According to LDA, a 2D sheet of monoclinic ordered Sb₂Se₁.₅Te₁.₅ (P2/m, No. 10) (1-layer) has an electron affinity of 4.8 eV.
At the WC level, a (111)-oriented fcc nickel surface (thickness t = 4.1 Å) shows a density of states within about 0.2 eV of the Fermi level of 1.861 states/eV per atom, a spin polarisation near the Fermi level of -80.69 % and a largest spin moment on one atom of 0.750 μB.
According to r2SCAN, substitutional Ge on the Mn site (GeMn) (site 2 of 2) in monoclinic Li₂Mn₃NbO₈ (C2/m, No. 12) (1 of 6 replaced) (remark: doubtful: the cell isn't fully relaxed) has a computed widest gap near the Fermi level of 0.492 eV and a computed gap between filled and empty levels of 0.113 eV.
Measurements on WS2 (R3m) find an electron affinity of 3.62 eV (film, 1 layer, inverse photoemission with UPS). At the MS2 level, a 2D sheet of hexagonal WS₂ (tungsten(IV) sulfide) (P6₃/mmc, No. 194) (1-layer) shows an electron affinity of 3.9 eV.
According to PET-OMat-S (machine-learned potential), a neutral vacancy on the Ta sublattice (VTa) in trigonal TaNbSSe₃ (P3m1, No. 156) (vs. pure elements, 24 atoms/cell) (remark: doubtful: it includes the strain energy of another functional's geometry) has a formation energy of 4.2 eV.
At the rev-vdW-DF2 level, Nb3Se5S (Cm) shows a formation energy of -0.9 eV per atom.
According to PBEsol, K3NaTe2O6 (P-3) has a mean electron effective mass of 1.18 electron masses.
At the PBEsol level, monoclinic Hf₂TiSnO₈ (Cm, No. 8) (remark: doubtful) shows a hole mass (harmonic mean over directions) of 6.668 m_e.
At the PBEsol level, a neutral Ga-on-Al antisite defect (GaAl) (site 3 of 3) in trigonal ordered Ga₀.₅Al₀.₅Sb (P3m1, No. 156) (supercell size: 36 atoms) shows a mean outward shift of the defect site's first shell of neighbours of -0.016 Å and a largest shift of a host atom of 0.016 Å.
According to rSCAN, substitutional Hf on the Sc site (HfSc) (site 1 of 3) in monoclinic Sc₃InAlN₅ (Cm, No. 8) (1 of 9 replaced) has a computed widest gap near the Fermi level of 1.523 eV and a computed gap between filled and empty levels of 0.000 eV.
At the Stillinger-Weber (force field) level, the (101̄0) surface plane of hexagonal CdS (cadmium monosulfide) (P6₃mc, No. 186) (thickness t = 10.9 Å) shows a surface energy of 0.8 J/m².
At the LDA level, the (100) surface of LaTeF (P4/nmm) (10.6 Å film) shows an electron affinity of 3.4 eV.
At the LDA level, a (110) thin film of GaSb (gallium(III) antimonide) (about 9 Å thick, with nitrogen in place of the outermost antimony) shows a computed band gap of 0.0 eV.
According to PBEsol+D3, triclinic In₄AlAsP₃Sb (P1, No. 1) has a volume of 26 Å³ per atom.
According to HSE06, Si substituting for Ga in In3GaSe3S (P3m1) (1 in 4) has a computed gap between filled and empty levels of 0.000 eV.
According to r2SCAN, a (100)-oriented MnP-type nickel monosilicide surface (Pnma, No. 62) (thickness t = 12.7 Å) (remark: doubtful: it includes the strain energy of another functional's geometry) has a surface energy of 2.3 J/m².
According to PET-OMat-S (machine-learned potential), a (001)-oriented rock-salt cadmium(II) selenide surface (thickness t = 14.2 Å) has a surface energy of 0.2 J/m².
According to PET-OMAD-S (machine-learned potential), monoclinic Hf₅ZrN₆ (C2/m, No. 12) has a formation energy of -1.9 eV per atom.
At the revTPSS level, substitutional Sb on the Se site (SbSe) in chalcopyrite silver selenogallate (I4̄2d, No. 122) (25% Sb doping) (remark: doubtful: the moment doesn't fit the electron count, so bands are partly filled on this k-mesh) shows a net spin moment of the cell of 0.598 μB and a largest spin moment on one atom of 0.125 μB.
At the HSE06 level, a (110) thin film of YPbPS (≈12-Å-thick layer with the outermost Y substituted by Bi, indices in the ordered crystal's lattice basis) shows a computed smallest direct gap of 0.455 eV.
At the PBEsol level, monoclinic Na₂O₆IBr (P2₁, No. 4) shows a density of 3.788 g/cm³, a mean distance to the nearest neighbour of 1.879 Å, a lattice constant a of 6.731 Å, a lattice constant b of 6.725 Å, a lattice constant c of 6.756 Å and a β of the conventional cell of 90.57 °.
According to PBE, substitutional N on the O site (NO) in a sheet of YOI (yttrium oxide iodide) (1 of 8 replaced) (remark: doubtful: it includes the strain energy of another functional's geometry) has a substitution energy of 5.4 eV.
At the rSCAN level, a 2D sheet of Sb₂SeTe₂ (remark: doubtful) shows an ionization potential of 5.6 eV.
According to r2SCAN+D3(BJ), a 2D sheet of monoclinic WMoS₂Te₂ (Cm, No. 8) (1-layer) has a mean electron effective mass of 0.47 electron masses.